antifluorite potassium sulphide
functional: PET-OMAD-S (machine-learned potential)
Hill-averaged shear modulus GH: 10.64 GPa
polycrystalline Young's modulus (Hill): 26.96 GPa
C11: 35.65 GPa
C12: 11.15 GPa
C44: 9.68 GPa
frequency of the highest optical mode at Γ in the computed cell: 186.3 cm-1

ordered AgIn0.5Ga0.5Te2 (space group I-4, tetragonal)
functional: PBEsol
Hill-averaged shear modulus GH: 16.13 GPa
polycrystalline Young's modulus (Hill): 43.40 GPa
frequency of the highest optical mode at Γ in the computed cell: 194.3 cm-1
mixing energy relative to AgInTe2 and AgGaTe2 in the I-42d structure: 1.619 meV per atom
ν (Hill average): 0.345
longitudinal wave velocity of the polycrystalline aggregate: 3.367 km/s

zinc-blende ZnSe (space group F-43m), at 2 GPa
functional: PET-OMAD-S (machine-learned potential)
Hill-averaged shear modulus GH: 27.87 GPa
polycrystalline Young's modulus (Hill): 73.94 GPa
C11: 93.36 GPa
C12: 59.85 GPa
C44: 39.20 GPa
ν (Hill average): 0.327
experiment: ZnSe (F-43m) at ambient pressure: shear modulus = 28.9 GPa (polycrystal, ultrasonic pulse-echo overlap), Young's modulus = 70.3 GPa, C44 = 40.6 GPa (298 K); ZnSe (cubic, F-43m) at ambient pressure: C12 = 48.81 GPa (single crystal, 298 K); ZnSe (sphalerite, F-43m) at ambient pressure: Poisson's ratio = 0.28 (CVD material); ZnSe (zinc blende, F-43m) at ambient pressure: C11 = 87.2 GPa

zinc-blende aluminum antimonide
functional: PBE
Hill-averaged shear modulus GH: 29.21 GPa
polycrystalline Young's modulus (Hill): 73.18 GPa
C11: 76.80 GPa
C12: 35.54 GPa
C44: 36.88 GPa
ν (Hill average): 0.253
experiment: shear modulus = 33 GPa (polycrystal, 298 K), Young's modulus = 79.4 GPa (zincblende, isotropic polycrystal average), C11 = 87.65 GPa, C12 = 43.4 GPa, C44 = 41.6 GPa (300 K), Poisson's ratio = 0.33 (zincblende)

beta-HGaO2
functional: PET-OMAD-S (machine-learned potential)
Hill-averaged shear modulus GH: 101.4 GPa
polycrystalline Young's modulus (Hill): 249.7 GPa
ν (Hill average): 0.231
longitudinal wave velocity of the polycrystalline aggregate: 7.303 km/s
transverse elastic wave velocity in the polycrystal: 4.321 km/s
Debye temperature ΘD from the average sound velocity: 717.0 K

InAl2N2As (space group I-4m2)
functional: PET-OMat-S (machine-learned potential)
Hill-averaged shear modulus GH: 49.67 GPa
polycrystalline Young's modulus (Hill): 129.5 GPa
C11: 158.7 GPa
C12: 73.37 GPa
C13: 91.19 GPa
C33: 163.1 GPa

BAl2P2As (space group P3m1, trigonal)
functional: PET-MAD-S 1.6 (machine-learned potential)
Hill-averaged shear modulus GH: 60.29 GPa
polycrystalline Young's modulus (Hill): 148.8 GPa
C11: 172.7 GPa
C12: 50.47 GPa
C13: 43.85 GPa
C33: 221.7 GPa

antifluorite magnesium germanide (space group Fm-3m, cubic), at 4.5 GPa
functional: PBE
Hill-averaged shear modulus GH: 48.58 GPa
polycrystalline Young's modulus (Hill): 117.9 GPa
C11: 132.5 GPa
C12: 36.66 GPa
C44: 49.02 GPa
ν (Hill average): 0.214
experiment: Mg2Ge (Fm-3m) at ambient pressure: shear modulus = 46.8 GPa (Voigt average from measured stiffnesses), C11 = 118 GPa (single crystal, 298 K, adiabatic), C12 = 23 GPa (single crystal, 298 K, adiabatic), C44 = 46.5 GPa